| compound | space group | measured | theory | net magnetic moment [μB/atom] |
|---|---|---|---|---|
| hexagonal intermetallic BaAu5 | P6/mmm | - | r2SCAN+rVV10 | 0.00 |
| Heusler Fe2CrSi | - | saturation moment per atom = 0.5125 μB (polycrystal, 5 K, saturation magnetisation) | PBE | 0.00 |
| hexagonal strontium copper indium phosphide Sr4Cu3In2P5 | P-6m2 | - | HSE06 | 0.00 |
| monoclinic S3 Sb1 Sn1 Tl1 | Cc | - | r2SCAN | 0.00 |
| WBeB | P-6m2 | - | r2SCAN | 0.00 |
| orthorhombic strontium copper oxide Sr2CuO3 | Immm | - | vdW-DF-cx | 0.00 |
| moissanite-6H (SiC) | - | - | r2SCAN+rVV10 | 0.00 |
| tetragonal B1 H4 Rb1 | P42/nmc | - | r2SCAN | 0.00 |
| Ba2Mn2OSe2F2 | I4/mmm | - | r2SCAN | 0.00 |
| LiMgPO4 | I-4 | - | r2SCAN | 0.00 |
| orthorhombic zinc titanium oxide Zn2TiO4 | I212121 | - | r2SCAN | 0.00 |
| tetragonal As1 O1 Pa1 | P4/nmm | - | r2SCAN | 0.00 |